Cd3ZnSe4 in P3m1 / Stillinger-Weber (force field) (remark: without LO-TO splitting) / top optical phonon 311 cm⁻¹
Sn3Ge8Si3 in Cm / SevenNet-0 (machine-learned potential) (remark: without LO-TO splitting) / top optical phonon 384 cm⁻¹
WTiO4 in P-6m2, fixed WMoO4 cell / PBE+D3(BJ) (remark: without LO-TO splitting) / top optical phonon 726 cm⁻¹
LaSc2SbO6 in R32 / SevenNet-0 (machine-learned potential) (remark: without LO-TO splitting) / top optical phonon 647 cm⁻¹
GeSiO4 in Cmmm / LDA (remark: without LO-TO splitting) / top optical phonon 893 cm⁻¹
TiV in Cmmm, fixed TiNb cell / PBEsol (remark: without LO-TO splitting) / top optical phonon 188 cm⁻¹
Co2PBr in P-6m2, (0001) biaxial strain, ε = -1.5% / PBEsol (remark: without LO-TO splitting) / top optical phonon 439 cm⁻¹
ScInN2 in R-3m / LDA (remark: without LO-TO splitting) / top optical phonon 596 cm⁻¹
RbSrLaTeO6 in F-43m / MACE-MPA-0 (machine-learned potential) (remark: without LO-TO splitting) / top optical phonon 712 cm⁻¹
PdCoSi in Pm / SevenNet-0 (machine-learned potential) (remark: without LO-TO splitting) / top optical phonon 394 cm⁻¹
Al2PSb in R-3m / revPBE+D3(BJ) (remark: without LO-TO splitting) / top optical phonon 334 cm⁻¹
Hg2SSe in P3m1 / LDA (remark: without LO-TO splitting) / top optical phonon 255 cm⁻¹
ZnCdTe2 in P-4m2 / PBE (remark: without LO-TO splitting) / top optical phonon 159 cm⁻¹
Pb3Ge5 in P3m1 / SevenNet-l3i5 (machine-learned potential) (remark: doubtful: it relaxed to a cell whose proportions differ from the given one's by over 8%; without LO-TO splitting) / top optical phonon 219 cm⁻¹
2H-MoTe2, +2.4% uniaxial strain parallel to [1-100] / rVV10 (remark: without LO-TO splitting) / top optical phonon 271 cm⁻¹ [measured: unstrained MoTe2 (P63/mmc): highest zone-centre phonon = 290 cm⁻¹ (micro-Raman)]
VTiC2 in P4/mmm / LDA (remark: without LO-TO splitting) / top optical phonon 708 cm⁻¹
BaSrZr2O6 in Imm2 / MACE-MPA-0 (machine-learned potential) (remark: without LO-TO splitting) / top optical phonon 741 cm⁻¹
Ir2ZnB2 in I4/mmm, ε_biax = -3.6% in the (001) plane, all other strains zero / PBE (remark: without LO-TO splitting) / top optical phonon 771 cm⁻¹
wurtzite MgTe, (10-10) biaxial strain, ε = +1.5% / PBE (remark: without LO-TO splitting) / top optical phonon 251 cm⁻¹
Na2Hg2CS in P-6m2 / MACE-MPA-0 (machine-learned potential) (remark: doubtful: it relaxed to a cell whose proportions differ from the given one's by over 8%; without LO-TO splitting) / top optical phonon 213 cm⁻¹
SnO, two-dimensional structure, strained +1% along both in-plane axes / LDA (remark: without LO-TO splitting) / top optical phonon 529 cm⁻¹
ZrTiO4 in P-4m2, at 12 GPa / rigid-ion Morse (force field) (remark: without LO-TO splitting) / top optical phonon 931 cm⁻¹ [measured: ZrTiO4 (zirconium titanate, Zr/Ti disordered, Pbcn) at ambient pressure: highest zone-centre phonon = 790 cm⁻¹ (powder, Raman spectroscopy)]
CoSb2 in Pa-3 / PBEsol (remark: without LO-TO splitting) / top optical phonon 226 cm⁻¹
SnSiO4 in F-43m / PBE (remark: without LO-TO splitting) / top optical phonon 1061 cm⁻¹
Cu5S4Se in R3m / PET-MAD-S 1.6 (machine-learned potential) (remark: without LO-TO splitting) / top optical phonon 333 cm⁻¹
LaYAl2O6 in P4/mmm, +0.8% uniaxial strain parallel to [001] / PBEsol (remark: without LO-TO splitting) / top optical phonon 789 cm⁻¹
NbV3Si3Ge in Pm / PET-OMat-S (machine-learned potential) (remark: without LO-TO splitting) / top optical phonon 409 cm⁻¹
Ga5Sb4Bi in I-4m2, fixed In5Sb4Bi cell / PBE (remark: without LO-TO splitting) / top optical phonon 165 cm⁻¹
cubic CsPbF3, (001) biaxial strain, ε = -1% / PBE (remark: doubtful; without LO-TO splitting) / top optical phonon 156 cm⁻¹
WSe2 in P63/mmc, fixed WS2 cell / rVV10 (remark: without LO-TO splitting) / top optical phonon 312 cm⁻¹ [measured: unstrained WSe2 (P63/mmc): highest zone-centre phonon = 310 cm⁻¹ (resonant Raman scattering)]
LiAgSb2O6 in R32 / MACE-MPA-0 (machine-learned potential) (remark: without LO-TO splitting) / top optical phonon 697 cm⁻¹
SnSi3 in Fmm2, +3% uniaxial strain along [001] / PET-MAD-S 1.6 (machine-learned potential) (remark: without LO-TO splitting) / top optical phonon 459 cm⁻¹